MACE-MPA-0+D3(BJ) (machine-learned potential) predicts that Sc3AlN4 in Pm-3m has an average volume per atom of 10.6 Å^3/atom.
LDA gives N incorporated on the O sublattice (site 4 of 4) in ordered Cd0.25Zn0.75O in No. 160 (25% N) a calculated gap between the highest occupied and lowest unoccupied levels of 0.000 eV.
LDA gives a (0001)-oriented slab of ScCd3 (about 10 Å thick) (remark: doubtful) a near-Fermi-level density of states (DOS, window half-width ≈ 0.2 eV) of 0.667 states/eV per atom.
r²SCAN gives the (11-20) surface of TiAs in No. 194 (7.2 Å film) (remark: doubtful: it includes the strain energy of another functional's geometry) a surface energy γ of 1.46 J/m^2.
PBEsol gives a (100)-oriented slab of Y2AlSnGe2 (about 10 Å thick (on the ordered crystal's own axes), with Sc for the outermost Y) (remark: doubtful) a near-Fermi-level density of states (DOS, window half-width ≈ 0.2 eV) of 0.529 states/eV per atom.
LDA gives Mn3FeRu2As3 in No. 38 a magnetic moment per atom of 1.34 μ_B/atom.
rev-vdW-DF2 predicts that an ultrathin sheet of GeSb2Te4 in No. 160 (1 layer) (remark: doubtful) has an electron affinity (EA) of 4.94 eV.
r²SCAN predicts that Hf4TaC5 in I4/m has a near-Fermi-level density of states (DOS, window half-width ≈ 0.4 eV) of 0.163 states/eV per atom.
HSE06 predicts that a sheet of BiI3 in P-31m (2 layers) has an electron affinity (EA) of 3.88 eV.
MACE-MPA-0 (machine-learned potential) gives a neutral Hg interstitial in hexagonal HgO in P3121 (24-atom cell, O-rich) (remark: doubtful: it includes the strain energy of another functional's geometry) a defect formation energy of 4.20 eV.
PBEsol gives a neutral Ta-on-Y antisite defect in M'-type YTaO4 (24-atom cell) a total spin magnetic moment of the cell of 2 μB and a maximum local spin moment of 0.879 μB.
r²SCAN gives a neutral Al-on-P antisite in zinc-blende AlP in F-43m (32-atom cell) a total spin magnetic moment of the cell of 2 μB and a maximum local spin moment of 0.210 μB.
B3LYP predicts that C incorporated on the N sublattice (site 1 of 6) in In2Ga3YN6 in No. 156 (16.7% C) (remark: doubtful) has a total spin magnetic moment of the cell of 0.120 μB and a maximum local spin moment of 0.064 μB.
r²SCAN predicts that neutral H in an interstitial position in rocksalt TaC in No. 225 (32-atom cell, Ta-rich) (remark: doubtful) has a defect formation energy of 2.04 eV.
PBEsol+D3 predicts that Ge incorporated on the Ga sublattice in β-HGaO2 (1 in 8) has a calculated largest gap near E_F of 2.486 eV and a calculated gap between the highest occupied and lowest unoccupied levels of 0.000 eV. Experimentally, HGaO2 (Pnma) has a band gap of 4.9 eV (nanostructure, UV-vis absorption).
r²SCAN predicts that GeSiCSn in No. 186 has a unit cell dimension a of 3.718 Å and a c of 12.35 Å.
rSCAN gives the (11-20) surface of AlBN2 in No. 160 (5.7 Å film) (remark: doubtful: it includes the strain energy of another functional's geometry) a surface energy γ of 0.84 J/m^2.
PBE gives the (110) surface of zincblende CdTe in No. 216 (14.0 Å film) a surface energy γ of 0.20 J/m^2.
PBE predicts that the (001) surface of ordered Si0.5Ge0.5 in No. 51 (22.4 Å film, hydrogen-capped) has an ionization energy of 4.55 eV.
PBE gives the (010) surface of HfNiGeSi in No. 11 (7.3 Å film) an electron work function of 4.39 eV.
SevenNet-l3i5 (machine-learned potential) predicts that a neutral Si-on-Ge antisite defect in ordered Sn0.25Ge0.5Si0.25O2 in No. 12 (36-atom cell, from the pure elements) has a defect formation energy of -2.57 eV.
PBEsol gives the (001) surface of TaGe2 in No. 70 (6.7 Å film) a ⟨d_NN⟩ of 2.661 Å, a geometric slab thickness excluding atomic radii of 4.785 Å and a minimum nearest-neighbour distance of 2.568 Å.
rev-vdW-DF2 predicts that the (010) surface of Pt2GeSi in Pmc21 (18.1 Å film) has an electron work function of 4.85 eV.
r²SCAN predicts that HfNb2WO8 in No. 47 (remark: doubtful: it includes the strain energy of another functional's geometry) has a formation energy referenced to the Pmmm phases of HfNb3O8 and HfW3O8 of 4.395 meV/atom.